Computed values

C3In2N6 (space group C2/m), +3% uniaxial strain along [100]; PBEsol (remark: without LO-TO splitting); top optical phonon: 2089 cm⁻¹
W2TiSiC4 (space group P3m1), -1% biaxial strain in the (0001) plane; PBEsol; volume: 12 Å³ per atom
BaIn3Mg (space group I-4m2); PBEsol; lowest optical phonon at the zone centre (negative if imaginary): 46.57 cm⁻¹
Ge2NiRuSr (space group F222); r²SCAN; lattice constant a: 5.768 Å; lattice constant b: 5.771 Å; lattice constant c: 11.15 Å; density: 7.025 g/cm³; mean distance to the nearest neighbour: 2.572 Å; mean distance from Ge to its 4 nearest neighbours: 2.400 Å
1T-Se2V, +1% uniaxial strain along [0001]; MGGAC; net moment: 0.4 μB per atom
Cl4SeTeZn4 (space group C2/m); rVV10 (remark: doubtful: the cells may differ in a second way, such as a distortion that only some of them made, so their differences needn't come from the stated change); highest zone-centre vibration of the computed cell: 269.5 cm⁻¹
HgPbS4Zn2 (space group R3m); HSE06; calculated band gap: 1.5 eV
GaSb, -2% biaxial strain in the (001) plane; r²SCAN; energy relative to the unstrained cell: 6.970 meV/atom; mean in-plane stress, positive in tension: -1.992 GPa
NNi2OZr6 (space group C2/m); r²SCAN; mean distance from O to its 6 nearest neighbours: 2.307 Å; mean distance from N to its 6 nearest neighbours: 2.277 Å
chalcopyrite CdGeP2 (space group I-42d); r²SCAN; volume: 22 Å³ per atom [experimental value: volume 22.15 Å³/atom (diffraction)]
O3PtSr (space group Cmcm); PBEsol; elastic Debye temperature: 412.0 K
HfRuRhGa (space group F-43m); rev-vdW-DF2; density of states within about 0.2 eV of the Fermi level: 0.097 states/eV per atom
ScSnSbTe4 (space group R3m), -1% uniaxial strain along [0001]; rVV10; lowest optical phonon at the zone centre (negative if imaginary): 32.24 cm⁻¹
In2MnZnF6 (space group Fm-3m), -2% biaxial strain in the (110) plane; r2SCAN+rVV10; volume: 14 Å³ per atom
CuGa2Pd3 (space group P4/mmm); HSE06; volume: 14 Å³ per atom
Zr4Ga2CN (space group P-3m1); r²SCAN; volume: 17 Å³ per atom
Rb2Te (space group P4/nmm); HSE06; volume: 48 Å³ per atom
AlBr6La (space group Fm-3m); PBEsol; volume: 39 Å³ per atom
InN4Sc3 (space group I4/mmm); PBEsol; volume: 12 Å³ per atom
HfNbSi2O7 (space group C2), on the lattice of HfVSi2O7; rSCAN; density of states within about 0.4 eV of the Fermi level: 0.358 states/eV per atom
AgAl6 (space group C2/m); BEEF-vdW; volume: 17 Å³ per atom
As2AuBa2Cu (space group Amm2); rMS-RPBEl; density of states within about 0.4 eV of the Fermi level: 0.171 states/eV per atom
Au2InO4 (space group I4_1/a), on the lattice of Cu2InO4; SevenNet-0 (machine-learned potential) (remark: without LO-TO splitting); top optical phonon: 659 cm⁻¹
Li3NaO6Sn2 (space group P1); MS0; calculated band gap: 2.9 eV